First-principles data

compound, space group, functional, remark, result, observed
ZnTe, -, r2SCAN+D3, -, a 6.078 Å, "a = 6.09 Å (zincblende, 300 K)"
c-Zr3N4, -, HSEsol, -, a 6.686 Å, a = 6.74 Å (cubic (c-Zr3N4))
Cu2ZnSnSe4, I-42m, MS2, without LO-TO splitting, highest optical phonon frequency at Γ 224 cm-1, "Cu2ZnSnSe4 (I-4): highest zone-centre phonon 236 cm⁻¹ (powder, Raman)"
tetragonal BaMn2As2, "I4/mmm, tetragonal", RPBE, -, formation energy per atom -0.69 eV atom⁻¹, -
A15 V3Ge, Pm-3n, "PBEsol, Reuss's bound at 300 K, on the crystal relaxed again in that", -, incompressibility 195 GPa, bulk modulus 170 GPa (300 K)
LuFeO3 orthoferrite, -, r2SCAN+rVV10, -, atomization energy per atom 6.45 eV atom⁻¹, -
cubic BaZrO3, Pm-3m, HSEsol, the highest of several, LO phonon frequency at Γ 717 cm-1, -
vacancy-ordered double perovskite Cs2SnBr6, "Fm-3m, cubic", vdW-DF-cx, -, formation energy per atom -1.30 eV atom⁻¹, -